DFT results

Task: estimate the DFT (PBEsol) result for SrAl2Te4 (space group P4/nbm).
Answer: theoretical band gap 1.3 eV

Q: What does r2SCAN meta-GGA give for MgHfN<sub>2</sub> (space group R-3m) (at p = 7.5 GPa)?
A: The theoretical band gap is 1.6 eV.

Task: estimate the r2SCAN meta-GGA result for CaAgGa<sub>3</sub> (space group I-4m2).
Answer: theoretical band gap 0.0 eV

Q: What does SG4 give for CaAuLiGe<sub>2</sub> (space group I-4m2)?
A: The theoretical band gap is 0.0 eV.

Task: estimate the r2SCAN meta-GGA result for CsKPdGe2 (space group P-6m2).
Answer: theoretical band gap 0.5 eV

Q: What does DD-r²SCANH give for NH<sub>4</sub>At (space group P-43m)?
A: The theoretical band gap is 4.4 eV.

Task: estimate the MS2 result for C54 titanium disilicide ((010) plane strained biaxially by +2%).
Answer: theoretical band gap 0.0 eV
In experiments on unstrained TiSi2 (Fddd), the band gap is 0 eV (a metal, no gap).

Q: What does LDA (VWN) give for ScPt<sub>2</sub>Zn (space group I4/mmm) (uniaxial strain ε = -0.75% along [100])?
A: The theoretical band gap is 0.0 eV.

Q: What does HSE12s+SOC give for In<sub>4</sub>BAs<sub>2</sub>PSb<sub>2</sub> (space group Cm) (-2.4% biaxial strain in (001), no Poisson relaxation)?
A: The theoretical band gap is 0.5 eV.

Q: What does AM05 give for TaRu2In (space group P4/mmm)?
A: The theoretical band gap is 0.0 eV.

Task: estimate the HSE06 hybrid DFT result for BaPdTe<sub>2</sub>O<sub>6</sub> (space group C2/c).
Answer: theoretical band gap 3.3 eV

Task: estimate the DFT-LDA result for Mg<sub>5</sub>ZnO<sub>6</sub> (space group P-6m2).
Answer: theoretical band gap 2.7 eV

Q: What does DFT-LDA give for 1T-tin diselenide (uniaxial strain ε = -1% along [0001])?
A: The theoretical band gap is 0.4 eV.
Experimentally, unstrained SnSe2 (trigonal, P-3m1) has a band gap of 0.97 eV.

Q: What does HSE06 hybrid DFT give for Sr2SbSnBi (space group P21/m) (remark: doubtful: so small a gap may close between the k-points)?
A: The theoretical band gap is 0.0 eV.

Task: estimate the HSE06 hybrid DFT result for Al2HfZn3 (space group P4/mmm).
Answer: theoretical band gap 0.0 eV

Task: estimate the DFT (PBEsol) result for Pb<sub>2</sub>ZnSe<sub>3</sub> (space group Cc) (keeping the Cd<sub>2</sub>ZnSe<sub>3</sub> lattice).
Answer: theoretical band gap 0.3 eV

Task: estimate the HSE06 hybrid DFT result for Li2Ga2SeS3 (space group C2).
Answer: theoretical band gap 3.9 eV

Task: estimate the HSE06 hybrid DFT result for Nb5Ga (space group P2/m).
Answer: theoretical band gap 0.0 eV

Task: estimate the DFT-LDA result for Bi<sub>2</sub>Te<sub>2</sub>Se (space group P2<sub>1</sub>/m).
Answer: theoretical band gap 0.3 eV
Measurements on Bi2Te2Se (R-3m) find a band gap of 0.3 eV.

Q: What does HSE06 hybrid DFT give for LaSc<sub>3</sub>O<sub>6</sub> (space group R-3)?
A: The theoretical band gap is 5.6 eV.

Task: estimate the PBEsol0 result for ordered Sc<sub>0.75</sub>Ga<sub>0.25</sub>N (space group Pmmm).
Answer: theoretical band gap 2.2 eV

Q: What does WC give for Zn2InGa3O8 (space group R-3m)?
A: The theoretical band gap is 2.0 eV.

Q: What does DD-r²SCANH give for RbLi2InBr5Cl (space group P1, no. 1)?
A: The theoretical band gap is 6.0 eV.

Task: estimate the optB86b-vdW result for Cs<sub>2</sub>SrZn<sub>2</sub>SeS<sub>3</sub> (space group Cm).
Answer: theoretical band gap 2.2 eV

Task: estimate the DFT (PBEsol) result for CrSn<sub>2</sub> (space group I4/mmm).
Answer: theoretical band gap 0.0 eV

Task: estimate the CAM-B3LYP+SOC result for HfThI<sub>8</sub> (space group I-4m2).
Answer: theoretical band gap 4.6 eV

Q: What does DD-RSH-CAM give for Au<sub>2</sub>GeS<sub>3</sub> (space group Cmc2<sub>1</sub>)?
A: The theoretical band gap is 2.6 eV.

Q: What does HSE06 hybrid DFT give for Zr<sub>4</sub>B<sub>2</sub>SnGe (space group P-6m2) (keeping the Nb<sub>4</sub>B<sub>2</sub>SnGe lattice)?
A: The theoretical band gap is 0.0 eV.

Q: What does HSE06 hybrid DFT give for Mg5InAl (space group P4/mmm)?
A: The theoretical band gap is 0.0 eV.

Task: estimate the r2SCAN meta-GGA result for ordered WSe<sub>1.25</sub>Te<sub>0.75</sub> (space group P3m1) (+3% [1-100] uniaxial strain, lateral dimensions fixed).
Answer: theoretical band gap 0.3 eV

Task: estimate the HSE06 hybrid DFT result for LaMn<sub>2</sub>Sb<sub>2</sub> (space group P-3m1).
Answer: theoretical band gap 0.0 eV

Q: What does AM05 give for Na<sub>2</sub>NiZnO<sub>4</sub> (space group P2/m) (+2.4% [100] uniaxial strain, lateral dimensions fixed)?
A: The theoretical band gap is 0.0 eV.